DFT results

r²SCAN+rVV10 run on (0001) hexagonal HgP2 surface (space group P6_3/mmc, hexagonal) (remark: from the mean of two faces 0.3 eV apart) finished: semilocal EA = 4.55 eV, IE (semilocal DFT) = 4.95 eV
r2SCAN run on LiBa2Mg2Al5N8 (space group P-1), (100) surface (remark: about 1.7 eV more on a face of like energy) finished: semilocal EA = -0.69 eV, IE (semilocal DFT) = 2.24 eV
r²SCAN+rVV10 run on (114) tetragonal RbNaLiCuTe2 surface (space group P4mm, tetragonal) (remark: from the mean of two faces 0.3 eV apart; a learned potential puts a cut that couldn't be used 0.14 J/m² lower) finished: semilocal EA = 2.00 eV, IE (semilocal DFT) = 3.14 eV
r²SCAN+rVV10 run on (010) orthorhombic KMo2O4F5 surface (space group Pnma, orthorhombic) finished: semilocal EA = 5.73 eV, IE (semilocal DFT) = 9.26 eV
r²SCAN+rVV10 run on (0001) rhombohedral Bi2GeS4 surface (space group R-3m, rhombohedral) finished: semilocal EA = 5.13 eV, IE (semilocal DFT) = 6.06 eV
r²SCAN+rVV10 run on (100) monoclinic Zn9O8(OH)F surface (space group Pm, monoclinic) finished: semilocal EA = 6.70 eV, IE (semilocal DFT) = 8.03 eV
r²SCAN+rVV10 run on (110) cubic In2Ru2O7 surface (space group Fd-3m, cubic) (remark: a learned potential puts a cut that couldn't be used 0.33 J/m² lower; the crystal distorts in a learned potential) finished: semilocal EA = 5.09 eV, IE (semilocal DFT) = 5.32 eV
r²SCAN+rVV10 run on (100) cubic CsBI4 surface (space group F-43m, cubic) (remark: the crystal distorts in a learned potential) finished: semilocal EA = 4.00 eV, IE (semilocal DFT) = 6.39 eV
r²SCAN+rVV10 run on Ti(IO3)4 (space group P-1), (001) surface finished: semilocal EA = 5.18 eV, IE (semilocal DFT) = 7.95 eV
r²SCAN+rVV10 run on (100) cubic CsBH4 surface (space group F-43m, cubic) finished: semilocal EA = 1.02 eV, IE (semilocal DFT) = 6.94 eV
r²SCAN+rVV10 run on Sb2Se3 (space group Pnma), (100) surface finished: semilocal EA = 4.04 eV, IE (semilocal DFT) = 5.11 eV; vs measured: ionisation energy 5.13 eV (orthorhombic, Pbnm setting, (100) face, XPS valence band edge and secondary electron cut-off); Sb2Se3 (Pnma): electron affinity 4.15 eV
r²SCAN+rVV10 run on W7S30 (space group P1), (001) surface finished: semilocal EA = 3.75 eV, IE (semilocal DFT) = 5.61 eV